Computed values

Fe2PdPt5 (Fmmm) by SevenNet-l3i5 (machine-learned potential) → incompressibility 232 GPa
Sn3PbGe4Si4 (#1) by vdW-DF-C09 → mean atomic volume 26.4 Å3/atom
KNaI2 (#166), (11-20) surface, 9.4 Å thin film by DFT-LDA → electron affinity (EA) 1.77 eV
In2NAs (#31), sulfur atom occupying an arsenic lattice site, 12.5% S-doped, at a (001) biaxial strain of +2.4% (ordered structure's axes) by DFT (PBE) → a-axis lattice constant 3.961 Å, lattice parameter b 7.225 Å, unit-cell parameter c 6.227 Å, ⟨d⟩ from the doped site to its 4 NNs 2.667 Å, relative change in mean atomic volume -0.247 %
NbMoN2 (#187) by r2SCAN meta-GGA → electronic density of states near the Fermi level (within about 0.2 eV) 0.454 states/eV per atom, average v_F 4.789 10⁵ m/s
defect chalcopyrite CdAl2S4 (I-4), Au substituting for Cd, 1 in 5 by r2SCAN meta-GGA → total spin magnetic moment of the cell 1 μ_B, maximum atom-resolved spin moment 0.292 μ_B
FeCu4Al5 (#12) by PET-OMat-S (machine-learned potential) → mean atomic volume 13.8 Å3/atom
ZrO2, (001) surface slab, approximately 8 Å thick by HSE06 hybrid DFT → electron affinity (EA) 2.65 eV
MnCoPd2 (#47), (110) surface, 4.4 Å thin film by PET-OMat-S (machine-learned potential) → E_surf 1.43 J/m²
MnO2, (100) surface slab, about 9 Å thick, with sulfur in place of the outermost oxygen by DFT-LDA → maximum atom-resolved spin moment 2.364 μ_B
Al4P2AsSb (Cm), (010) surface, 4.1 Å film by DFT (PBE) → E_surf 0.53 J/m²
cubic BaSnO3 (Pm-3m), neutral Ba vacancy, 35-atom cell by DFT (PBEsol) → total spin magnetic moment of the cell 1.96 μ_B, maximum atom-resolved spin moment 0.092 μ_B
beta-Si3N4, (0001) surface, 7.3 Å thin film by DFT (PBE) → ionization potential 5.78 eV
ferroelectric LiNbO3 (#161), (11-20) surface, 7.7 Å thin film by DFT (PBEsol) → electron affinity (EA) 4.31 eV [experiment: LiNbO3 (R3c): electron affinity = 1.5 eV]
Cs6KRbBr4I4 (#12) by DFT (PBEsol) → density 3.755 g/cm³, mean nearest-neighbor separation 3.596 Å, a-axis lattice constant 34.06 Å, lattice parameter b 5.131 Å, unit-cell parameter c 8.887 Å, interaxial angle β in the conventional cell 94.98 degrees
MgCdSe2 (Pmn21), (100) surface, 8.5 Å film by DFT (PBE) (remark: doubtful: it includes the strain energy of another functional's geometry) → E_surf 0.35 J/m²
LiBaGaP2 (#119), (100) surface, 4.0 Å thin film by DFT (PBE) → ionization potential 3.54 eV
Mg4I7Br (#156) by PBE+D3(BJ) → direction-averaged hole mass m_h (harmonic mean) 0.694 m₀, Hill-averaged shear modulus G_H 10.48 GPa, isotropic Young's modulus in the Voigt–Reuss–Hill (VRH) scheme 26.23 GPa, maximum phonon frequency at Γ (simulation cell) 271.0 cm^-1, alloy formation enthalpy from the P-3m1 parent compounds MgBr2 and MgI2 6.115 meV per atom, Poisson's ratio (Hill) 0.251
chalcopyrite CdGeAs2, (110) surface, 12.6 Å thin film by DFT (PBE) → electron affinity (EA) 4.31 eV
ReSTe (F-43m), (001) surface, 10.0 Å film by r2SCAN meta-GGA → electron work function 4.68 eV
CaF2 (#62), (010) surface, 3.6 Å thin film by DFT (PBE) → electron affinity (EA) 1.63 eV
chalcopyrite CuInSe2 (#122), (110) surface, 12.2 Å thin film by DFT-LDA (remark: doubtful: it includes the strain energy of another functional's geometry) → E_surf 0.52 J/m²
cubic pyrochlore Ca2Nb2O7 by HSE06@PBE → computed widest gap in the density of states around E_F 3.716 eV, computed E_LUMO − E_HOMO 3.716 eV [experiment: Ca2Nb2O7 (phase not stated): band gap = 4.3 eV (powder)]
Hf2ZrNb2S10 (#8), 2D sheet, 1L by DFT-LDA (remark: doubtful) → electronic density of states near the Fermi level (within about 0.2 eV) 0.354 states/eV per atom
NaCl-type NaH, (110) surface, 6.8 Å thin film by r²SCAN+D3(BJ) (remark: doubtful: it includes the strain energy of another functional's geometry) → E_surf 0.64 J/m²
TaWSi4 (#65), titanium atom occupying a tantalum lattice site, substitution level 1/6 by DFT (PBEsol) → substitutional energy -0.17 eV
ScGa3Al2N6 (Cm), C substituting for N (next to 2 Ga and 2 Sc), 16.7% C by r2SCAN meta-GGA → a-axis lattice constant 11.92 Å, lattice parameter b 3.155 Å, unit-cell parameter c 7.779 Å, ⟨d⟩ from the doped site to its 4 NNs 2.060 Å, relative change in mean atomic volume 2.043 %
wurtzite BeTe (P63mc), (11-20) surface, 4.0 Å film by HSE06 hybrid DFT → computed direct band gap 3.766 eV [experiment: bulk BeTe (zinc blende, F-43m): smallest direct gap = 4.1 eV (300 K, optical reflection)]
PtAsCu6 (Fm-3m) by DFT (PBEsol) → electronic density of states near the Fermi level (within about 0.4 eV) 0.341 states/eV per atom
ferroelectric LiTaO3 (#161) by DFT-LDA (remark: doubtful: it includes the strain energy of another functional's geometry) → formation energy per atom -3.03 eV per atom [experiment: formation enthalpy = -1416 kJ/mol (rhombohedral, powder, 298 K, oxide melt solution calorimetry with thermochemical cycle)]
TiO2 (Fd-3m), Yb substituting for Ti, 12.5% Yb by HSE06 hybrid DFT → computed widest gap in the density of states around E_F 4.277 eV, computed E_LUMO − E_HOMO 0.000 eV, total spin magnetic moment of the cell 2 μ_B, maximum atom-resolved spin moment 0.994 μ_B [experiment: TiO2 (TiO2(B)): band gap = 3.0 eV (n-type)]
trirutile-type MgTa2O6, (100) surface, 7.1 Å thin film by HSE06@PBE → electron affinity (EA) 4.05 eV